Calculated properties

Crystal	Symmetry	Case	Functional	Theoretical VBM–CBM gap [eV]	lab value
InGaAlSb3	Imm2	(100) biaxial strain, ε = +2%	r2SCAN	0.34	-
SnHfO4	P-421m	lattice fixed to that of SnGeO4	HSEsol	5.62	-
Ge8S2Se3Te3	Pmm2	-	HSE06@PBE	0.45	-
NbZrC2	P3m1	-	PBEsol	0.00	-
Pd	Fm-3m	-	WC	0.00	band gap 0 eV (a metal, no gap)
TaWCSi	R3m	+2% biaxial strain in (0001), no Poisson relaxation	LDA	0.00	-
SnSSe	C2/m	-0.5% uniaxial strain along [010]	r2SCAN+rVV10	0.98	SnSSe (alloy, P-3m1): band gap 1.59 eV (nanostructure, diffuse reflectance)
perovskite KTaO3	-	input structure in space group R3c	LDA	2.00	band gap 3.6 eV (powder, diffuse reflectance absorption spectroscopy)
InAlPAs	R3m	-0.5% biaxial strain in the (0001) plane	PBE0@PBE	2.15	-
NiCu5	P-3m1	-	PBEsol	0.00	-
zinc-blende ZnSe	F-43m	-	HSE03	2.31	band gap 2.7 eV (zincblende, 298 K)
LaPdBiSb	P4/nmm	lattice fixed to that of LaAgBiSb	PBE	0.00	-
Hf2SnTiO8	I-42m	-	HSE06	3.79	-
ordered Ga0.8Al0.2P	Cm	(001) biaxial strain, ε = +1%	PBE	1.53	-
Ga3PAs2	P3m1	-	PBE	0.52	-
YSc2In3N6	C2	-	HSE06	2.71	-
ordered AlSb0.75P0.25	P-43m	-	B3LYP	2.07	-
Li2TaVO6	R3	lattice fixed to that of Li2TaNbO6	PBEsol+U	2.56	-
ScTaSb2Cl2	P2/m	-	rev-vdW-DF2	0.00	-
AgAlMo2O8	P2	-	PW91	0.99	-
GeO2	I41/amd	-	GW (G0W0@PBE)	4.56	GeO2 (rutile, P42/mnm): band gap 4.68 eV (10 K, optical absorption)
BaMg2Bi2	P-3m1	(0001) biaxial strain, ε = +3%	GW (G0W0@PBE)	0.70	-
MgCd4Zn3O8	Pm	under uniaxial strain of -2.4% in the [001] direction	r2SCAN	0.71	-
Pt2GaBi	Pmmn	-	rev-vdW-DF2	0.00	-